DFT results

* B$_{4}$Sb$_{3}$P (P-43m, No. 215): PET-OMAD-S (machine-learned potential) volume 16.0 Å³ per atom
* Cu (Fm-3m), at 12 GPa: r²SCAN volume 10.7 Å³ per atom [measured: Cu (Fm-3m) at ambient pressure: volume 11.79 Å³/atom (293 K, diffraction)]
* body-centered cubic elemental sodium: r²SCAN volume 37.7 Å³ per atom [measured: volume 39.49 Å³/atom (293 K, diffraction)]
* Ti$_{2}$InC MAX phase: PET-OMat-S (machine-learned potential) volume 15.2 Å³ per atom
* HfNi2Si2 (I4/mmm): rSCAN volume 13.3 Å³ per atom
* TiNbCN (Pmm2, No. 25): PBE volume 11.0 Å³ per atom
* HfTiN (Pmn2$_{1}$, No. 31): PBEsol volume 13.6 Å³ per atom
* B20 PtAl: PBE volume 15.0 Å³ per atom
* Sc$_{2}$AlN$_{3}$ (P-3m1, No. 164): PBE volume 10.5 Å³ per atom
* MoTiC$_{2}$ (P-3m1, No. 164): r²SCAN volume 10.7 Å³ per atom
* TiIrNiAl (P4mm): PBE volume 13.7 Å³ per atom
* B2 IrAl (Pm-3m): PW91 volume 13.8 Å³ per atom